DFT results

Crystal; Symmetry; System; Theory; Remark; Result; expt.
magnesium indium oxide; R3m, #160; -; SCAN+rVV10; -; theoretical smallest direct gap 1.876 eV; -
InAlN2; R-3m; at 6 GPa; PBEsol+D3(BJ); -; theoretical smallest direct gap 2.604 eV; Al0.5In0.5N (alloy, wurtzite, P63mc): optical gap = 2.56 eV (film, sputtered on sapphire, degenerate n-type 10^20-10^21 cm-3, Burstein-Moss shifted)
CsNaPH; P3m1, #156; P = 1 GPa; HSE06; -; theoretical smallest direct gap 2.178 eV; -
YAgSSe; Cmm2; +0.75% uniaxial strain along [010]; r²SCANh; -; theoretical smallest direct gap 1.897 eV; -
YGaAl3N5; Imm2; -; TASK; -; theoretical smallest direct gap 3.295 eV; -
BiSbTe2Br2; Pm, #6; -; RS-DDH; -; theoretical smallest direct gap 1.523 eV; -
LaYO3; P-3m1; +2% uniaxial strain along [0001]; HSE06; -; theoretical smallest direct gap 5.537 eV; -
ScAlN2; R3m; -1% biaxial strain in the (11-20) plane; HSE06; -; theoretical smallest direct gap 4.361 eV; -
Al3InS6; Cm, #8; -; HSE06; -; theoretical smallest direct gap 3.456 eV; -
arsenic(III) sulfide; C2/m, #12; -; HSE12; -; theoretical smallest direct gap 1.801 eV; As2S3 (phase not stated): smallest direct gap = 2.9 eV (single crystal, 10 K, strong direct-transition edge, optical absorption)
CsK2Ag3Sb2; R-3m, #166; at the lattice parameters of RbK2Ag3Sb2; LDA; -; theoretical smallest direct gap 0.681 eV; -
B2PN; R3m, #160; -; PBE0; -; theoretical smallest direct gap 3.098 eV; -
AlGa3TiO8; Cm, #8; P = 10 GPa; DD-PBE0+SOC; -; theoretical smallest direct gap 5.303 eV; -
CsNaZn2P2; P-3m1, #164; -; mTASK; -; theoretical smallest direct gap 2.869 eV; -
CsRb2TaSe4; I-42m, #121; -; GW (G₀W₀@PBEsol); -; theoretical smallest direct gap 3.704 eV; -
NaInHfF6; P312, #149; -; GGA-PBEsol; -; theoretical smallest direct gap 4.248 eV; -
Ba4N2HI; R-3m, #166; +1.5% strain applied along the [0001] axis; r²SCANh; -; theoretical smallest direct gap 2.062 eV; -
Pb4SnTe5; R-3m, #166; -; DD-RSH-CAM; -; theoretical smallest direct gap 0.749 eV; Pb0.8Sn0.2Te (alloy, Fm-3m): band gap = 0.21 eV (300 K, p-type, electrolyte contact, near-surface region, capacitance-voltage extrapolation)
SbNbO4; Cmc21; +1.6% biaxial strain in the (001) plane; HSE06; -; "theoretical smallest direct gap 3.610 eV; energy relative to the unstrained cell 4.928 meV/atom; mean in-plane stress, positive in tension 3.457 GPa"; unstrained SbNbO4 (Pna21): band gap = 3.1 eV (powder, diffuse reflectance)
K3Na6As2P; Immm, #71; -; HSE03; -; theoretical smallest direct gap 1.178 eV; -
K2TlAsCl6; R3, #146; under biaxial strain of +1.6% in the (11-20) plane; HSE06; doubtful: the cells may differ in a second way, such as a distortion that only some of them made, so their differences needn't come from the stated change; theoretical smallest direct gap 3.223 eV; -
KCaSb; P6_3/mmc, #194; -; LDA; -; theoretical smallest direct gap 0.700 eV; -
Cs2BaMgI2Br4; I4/mmm, #139; -; r²SCAN+SOC; -; theoretical smallest direct gap 4.358 eV; -
Mg2Cd3Te5; R3m, #160; -; HSE06; -; theoretical smallest direct gap 1.982 eV; Cd0.6Mg0.4Te (alloy, F-43m): band gap = 2.35 eV (film, 5 K)
BaLa2HfO6; R3, #146; -; RS-DDH; -; theoretical smallest direct gap 6.472 eV; -
In3Ga4P6As; R3m, #160; under biaxial strain of +1.5% in the (0001) plane; DSH; -; theoretical smallest direct gap 1.502 eV; -
Pb2Sb2O4BrCl; Amm2, #38; under uniaxial strain of +1.6% in the [001] direction, other dimensions fixed; sX-LDA; -; theoretical smallest direct gap 2.580 eV; -
2H-cuprous aluminate; P6_3/mmc, #194; under biaxial strain of -2.4% in the (11-20) plane; WC; -; theoretical smallest direct gap 2.565 eV; -
MgHg4S5; I-4m2, #119; -; HISS; -; "theoretical smallest direct gap 1.373 eV; hole mass (harmonic mean over directions) 0.324 m_e"; -
Be2Si2PSb3; C2; on the lattice of Be2Si2PAs3; r²SCAN+D4; -; theoretical smallest direct gap 0.492 eV; -
AgHfPO5; C2/c, #15; -; HSE06; -; theoretical smallest direct gap 4.688 eV; -
HgCd4SSe4; R3m, #160; -; HSE12s; -; "theoretical smallest direct gap 1.035 eV; hole mass (harmonic mean over directions) 0.262 m_e"; -